InAl2P3 (I-4m2) / DFT (LDA) / V/N: 21.5 Å³/atom
AlSb (F-43m), -1.5% uniaxial strain along [110] / DFT (PBEsol) / V/N: 28.9 Å³/atom; vs experiment: unstrained AlSb (F-43m): volume 28.86 Å³/atom (diffraction)
ZnCd3Te4 (P-43m) / PET-OMAD-S (machine-learned potential) / V/N: 32.6 Å³/atom
cubic CuS$_2$ (Pa-3) / PET-OMAD-S (machine-learned potential) / V/N: 15.5 Å³/atom; vs experiment: volume 16.17 Å³/atom (diffraction)
W, +2% isotropic strain within the (111) plane / DFT (PBEsol) / V/N: 16.1 Å³/atom; vs experiment: unstrained W (Im-3m): volume 15.85 Å³/atom (diffraction)
trigonal ordered AlP$_{0.5}$Sb$_{0.5}$ (P3m1) / PET-MAD-S 1.6 (machine-learned potential) / V/N: 24.8 Å³/atom
trigonal Al$_2$ScN$_3$ (P3m1) / DFT (PBE) / V/N: 12.0 Å³/atom
tetragonal Cu$_2$Sn (I4/mmm) / PET-MAD-S 1.6 (machine-learned potential) / V/N: 15.6 Å³/atom
Ni3C (P6322) / DFT (PBEsol) / V/N: 9.5 Å³/atom
rhombohedral ordered Ge$_{0.5}$Si$_{0.5}$C (R3m) / PET-OMAD-S+D3(BJ) (machine-learned potential) / V/N: 11.3 Å³/atom
cubic TiC, pressurized to 3 GPa / GFN1-xTB (tight binding) / V/N: 9.7 Å³/atom; vs experiment: TiC (Fm-3m) at ambient pressure: volume 10.13 Å³/atom (diffraction)
2H-SiC, pressurized to 6 GPa / DFT (r2SCAN) / V/N: 10.1 Å³/atom; vs experiment: SiC (P63mc) at ambient pressure: volume 10.34 Å³/atom (diffraction)